Experiment gives Ag1 Ho1 S2 (P21) a volume of 21.78 Å³/atom (diffraction).
Task: estimate the r2SCAN result for Ag1 Ho1 S2 (P41212, no. 92).
Answer: average volume per atom 22.3 Å3/atom

Task: estimate the r2SCAN result for Ga1 Pd5 Se1 (P4/mmm, no. 123).
Answer: average volume per atom 15.8 Å3/atom

Q: What does r2SCAN+U give for Ac3 Fe1 O6 (Cmc21, no. 36)?
A: The average volume per atom is 17.5 Å3/atom.

Task: estimate the r2SCAN+rVV10 result for Nd1 Sb1 Sc1 (I4/mmm, no. 139).
Answer: average volume per atom 27.2 Å3/atom

Experimentally, Ce3 Ni2 Sn7 (Cmmm) has a volume of 23.71 Å³/atom (diffraction).
Task: estimate the r2SCAN result for Ce3 Ni2 Sn7 (Cmmm, no. 65).
Answer: average volume per atom 24.1 Å3/atom

Q: What does r2SCAN give for Al4 Fe5 (I4/mmm, no. 139)?
A: The average volume per atom is 12.9 Å3/atom.

Task: estimate the r2SCAN result for Sc2Pd3Ag4 (C2/m).
Answer: average volume per atom 16.9 Å3/atom

Q: What does r2SCAN give for Si3 Ti2 (Fmmm, no. 69)?
A: The average volume per atom is 14.6 Å3/atom.

Q: What does r2SCAN give for CaPtZnAl2 (I4mm)?
A: The average volume per atom is 19.1 Å3/atom.

Task: estimate the r2SCAN result for Pt2 Si2 Sr1 Zn1 (P-3m1, no. 164).
Answer: average volume per atom 18.6 Å3/atom

Q: What does r2SCAN give for Sc3ZrPd4 (R-3m)?
A: The average volume per atom is 18.2 Å3/atom.

Q: What does r2SCAN give for Sc4Pt2In (P63/mmc)?
A: The average volume per atom is 20.2 Å3/atom.

Task: estimate the r2SCAN+U result for Bi2 Mn1 O6 Zn1 (R3, no. 146).
Answer: average volume per atom 12.1 Å3/atom

Task: estimate the r2SCAN result for Al3 Ca4 Cu1 (Pmm2, no. 25).
Answer: average volume per atom 27.1 Å3/atom

Q: What does r2SCAN give for Al1 Cu1 Sc1 Zn1 (F-43m, no. 216)?
A: The average volume per atom is 15.2 Å3/atom.

Q: What does r2SCAN give for Ba2 Pt1 Sn3 (Pmm2, no. 25)?
A: The average volume per atom is 33.2 Å3/atom.

When Ag1 Br1 H3 N1 (P21/m) is measured, the volume is 13.75 Å³/atom (100 K, diffraction).
Task: estimate the r2SCAN+rVV10 result for Ag1 Br1 H3 N1 (P21/m, no. 11).
Answer: average volume per atom 13.3 Å3/atom

Task: estimate the r2SCAN result for Ag1 Al6 Ga1 (P4/mmm, no. 123).
Answer: average volume per atom 16.8 Å3/atom

Task: estimate the r2SCAN result for LiCoS4 (P21/c).
Answer: average volume per atom 15.8 Å3/atom

Task: estimate the r2SCAN+U result for Co1 Cu1 Mg6 O8 (P4/mmm, no. 123).
Answer: average volume per atom 9.3 Å3/atom

Task: estimate the r2SCAN result for TaW2 (P-3m1).
Answer: average volume per atom 16.5 Å3/atom

Task: estimate the r2SCAN+rVV10 result for Pb5 Se6 Sn1 (C2/m, no. 12).
Answer: average volume per atom 28.6 Å3/atom

Q: What does r2SCAN give for Au1 Si3 Y2 (Fmmm, no. 69)?
A: The average volume per atom is 19.8 Å3/atom.

Q: What does r2SCAN+rVV10 give for Cl5 Ir1 Y4 (C2/m, no. 12)?
A: The average volume per atom is 27.2 Å3/atom.